Calculated properties

Task: estimate the PBE0 result for hexagonal WMoSe4 (P-6m2) (+3% isotropic strain within the (0001) plane).
Answer: theoretical smallest direct gap 2.232 eV
In experiments on unstrained WMoSe4 (alloy, P63/mmc), the smallest direct gap is 1.6 eV (80 K, reflectance).

Q: What does Tersoff (force field) give for orthorhombic SiGe (Pmna) (+4.5% shear, axes [100] and [010]) (remark: without LO-TO splitting)?
A: The highest zone-center phonon is 518 cm-1.
In experiments on Si0.5Ge0.5 (diamond-type random alloy, Fd-3m), the highest zone-centre phonon is 490 cm⁻¹ (film, 300 K, Raman scattering).

Task: estimate the PBEsol result for hexagonal HfMoTe4 (P-6m2) (in the unit cell of TiMoTe4).
Answer: theoretical band gap 0.00 eV

Q: What does PW91 give for CdHgS2 (P3m1)?
A: The bulk modulus is 64 GPa.